DFT results

Ga2AlAs3 (I-4m2), at 0.5 GPa by HSE03 → calculated smallest direct gap 1.648 eV
FrAgCu2Se2 (C2/m), -1% biaxial strain in the (010) plane by HSE06 → calculated smallest direct gap 2.719 eV
MgCdZnO3 (P63mc, No. 186) by r2SCAN-L → calculated smallest direct gap 0.791 eV
hydrogen (H) (Pa-3, No. 205), under an applied pressure of 4 GPa by rVV10 → calculated smallest direct gap 9.493 eV; vs measured: H2 (solid, P63/mmc) at ambient pressure: optical gap 11.1 eV (solid hydrogen, absorption edge, approximate)
Sn3Se2Te (P21/m, No. 11), constrained to the Pb3Se2Te lattice by HSE12s → calculated smallest direct gap 0.498 eV
Pb4Se2STe (Cm, No. 8), uniaxially strained by -1% along [001] by HISS+SOC (remark: doubtful: the k-points may have missed a band edge, or a crossing of bands) → calculated smallest direct gap 0.782 eV
CuIn2PSe2 (I-4m2, No. 119), under an applied pressure of 8 GPa by HSE06 → calculated smallest direct gap 1.165 eV
fluorosulfuryl azide (N3SO2F) (Cc, No. 9), under an applied pressure of 1.5 GPa by HSE06+D3(BJ) → calculated smallest direct gap 6.291 eV
cesium hexabromoselenate (Cs2SeBr6) (Fm-3m, No. 225) by HSE06 → calculated smallest direct gap 2.866 eV
GaAl3B2Sb6 (P3m1, No. 156) by r2SCAN0 → calculated smallest direct gap 0.901 eV
Hf3PtS3Se5 (P3m1, No. 156), ε_biax = +2% in the (0001) plane, all other strains zero by HSE06 → calculated smallest direct gap 1.631 eV
MgPb3SnS5 (R3m, No. 160), -3.6% strain along [0001], no Poisson relaxation by PBE0-1/3 → calculated smallest direct gap 1.396 eV, ΔE vs. the undeformed cell 10.22 meV/atom, stress along the uniaxial loading direction (positive for tension) -3.796 GPa
PNO (P32) by r²SCAN → calculated smallest direct gap 6.477 eV
zinc germanium phosphide (ZnGeP2) (P-4m2, No. 115) by SCAN → calculated smallest direct gap 0.567 eV; vs measured: ZnGeP2 (chalcopyrite, I-42d): smallest direct gap 2.34 eV (298 K, at Gamma)
Sr3Al2As4 (C2/c, No. 15), +1.5% (100) biaxial strain by DD-PBE0 → calculated smallest direct gap 1.841 eV
RbTlPb2Cl6 (R3, No. 146) by PBEsol → calculated smallest direct gap 2.797 eV
CsCdP (P63/mmc, No. 194) by r2SCAN50 → calculated smallest direct gap 3.151 eV
tin diselenide (SnSe2) (I-42d, No. 122) by AM05 → calculated smallest direct gap 1.382 eV; vs measured: SnSe2 (CdI2 type (C6), P-3m1): smallest direct gap 1.62 eV (direct transition, optical absorption)
NbIrSi (F-43m, No. 216) by PBEsol → calculated smallest direct gap 0.926 eV
h-MgO (P63/mmc), -0.75% biaxial strain in the (11-20) plane by r²SCAN → calculated smallest direct gap 4.153 eV; vs measured: unstrained MgO (rocksalt, Fm-3m): band gap 7.77 eV (300 K)
stibnite-type bismuth sulfide, under +1.2% shear between [010] and [100] by rVV10 → calculated smallest direct gap 1.256 eV; vs measured: Bi2S3 (Pnma): smallest direct gap 1.7 eV (electrodeposited film)
silver indium selenide (AgInSe2) (R-3m, No. 166) by HSE06 (remark: doubtful) → calculated smallest direct gap 0.368 eV; vs measured: AgInSe2 (chalcopyrite, I-42d): band gap 1.22 eV (300 K, optical absorption)
KNaTiF6 (P312) by evGW0@r2SCAN → calculated smallest direct gap 11.13 eV
Ca2Sc3GaTe8 (Pm, No. 6) by DD-r2SCANH → calculated smallest direct gap 1.684 eV
AgSeO3 (P21/m) by HISS → calculated smallest direct gap 2.736 eV
RbCsZnO2 (I4mm) by evGW0@r2SCAN → calculated smallest direct gap 4.356 eV
LaIn2SbTe6 (Pm) by r²SCAN → calculated smallest direct gap 1.090 eV
PbZn3Se4 (P-43m), on the lattice of PbZn3S4 by HISS+SOC → calculated smallest direct gap 1.872 eV
AlGa2PAs2 (I-4m2, No. 119) by LDA → calculated smallest direct gap 1.298 eV
Lu2GaAl2N5 (I-4m2, No. 119) by r²SCAN → calculated smallest direct gap 2.216 eV
KCaCO3F (P-6m2, No. 187) by r2SCANh → calculated smallest direct gap 5.792 eV
ScBiO3 (R-3, No. 148), under an applied pressure of 2 GPa by HSE06 → calculated smallest direct gap 3.396 eV